Simulation summary

Q: What does MACE-MPA-0 (machine-learned potential) give for SiO2 (space group C2)?
A: The volume per atom is 17.5 Å³/atom.
Experimentally, SiO2 (P3221) has a volume of 12.58 Å³/atom (298 K, diffraction).

Task: estimate the PBEsol result for chalcopyrite NaPN2 (space group I-42d) (-2.4% biaxial strain in the (001) plane, other dimensions held) (remark: doubtful).
Answer: directionally averaged hole effective mass (harmonic mean) 1.520 m_e

Q: What does PBE give for ordered AlAs$_{0.5}$Sb$_{0.5}$ (space group P$\bar{4}$m2)?
A: The bulk elastic modulus is 58 GPa.

Task: estimate the PBEsol result for ordered Ba$_{0.5}$Sr$_{0.5}$HfO$_{3}$ (space group Amm2).
Answer: directionally averaged hole effective mass (harmonic mean) 0.870 m_e

Q: What does PBEsol give for Bh CoPt (space group P-6m2) (at 2 GPa)?
A: The volume per atom is 13.0 Å³/atom.
Experiment gives CoPt (P4/mmm) at ambient pressure a volume of 13.34 Å³/atom (diffraction).

Q: What does PET-OMat-S (machine-learned potential) give for Zr$_{6}$MnTe$_{2}$ (space group P$\bar{6}$2m) (-3% (10$\bar{1}$0) biaxial strain)?
A: The strain-induced change in total energy is 20.32 meV atom⁻¹ and the half-trace of the in-plane stress tensor (compression negative) is -5.425 GPa.

Q: What does PBE+D3(BJ) give for ordered VS$_{0.75}$Se$_{0.75}$Te$_{0.5}$ (space group Pm)?
A: The E$_{form}$ is -0.69 eV atom⁻¹.

Task: estimate the r²SCAN result for ordered Tl$_{3}$Si$_{0.5}$Ge$_{0.5}$F$_{7}$ (space group Cmmm) (at 1.5 GPa).
Answer: longest Si–X distance (X = first-shell neighbor) 1.697 angstrom and relative volume variation -3.619 %

Q: What does MACE-MPA-0 (machine-learned potential) give for a sheet of Hf2PtS5Se (+1% uniaxial strain in its plane, at right angles to a shortest lattice vector)?
A: The strain-induced change in total energy is 0.555 meV atom⁻¹ and the uniaxial stress as force per unit width (positive for tension) is 0.485 N/m.

Q: What does r2SCAN+D3(BJ) give for HgS (space group P3$_{1}$21)?
A: The density of states within about 0.2 eV of the Fermi energy is 0.329 states/eV per atom.

Task: estimate the rev-vdW-DF2 result for ordered PbS$_{0.375}$Se$_{0.625}$ (space group Pm) (+0.8% (001) biaxial strain).
Answer: strain-induced change in total energy 1.287 meV atom⁻¹ and half-trace of the in-plane stress tensor (compression negative) 0.960 GPa

Q: What does PBEsol give for a 2D sheet of ZrPtSe$_{3}$Te (biaxial in-plane strain ε = +2%) (remark: doubtful)?
A: The density of states within about 0.2 eV of the Fermi energy is 0.213 states/eV per atom.

Q: What does PET-OMat-S (machine-learned potential) give for KNaGe$_{7}$ (space group P3m1)?
A: The lowest ω$_{opt}$(Γ) (< 0 if imaginary) is 39.85 cm^-1.

Q: What does PET-OMat-S (machine-learned potential) give for FePtPd$_{2}$ (space group Fm$\bar{3}$m)?
A: The volume per atom is 15.0 Å³/atom.

Task: estimate the r²SCAN result for NbTaV2Si4 (space group Pmmm) (at 16 GPa).
Answer: density of states within about 0.2 eV of the Fermi energy 0.517 states/eV per atom

Task: estimate the PET-OMAD-S (machine-learned potential) result for ZrTaTi$_{2}$Si$_{4}$ (space group Pmmm) (-2.4% (100) biaxial strain).
Answer: volume per atom 15.0 Å³/atom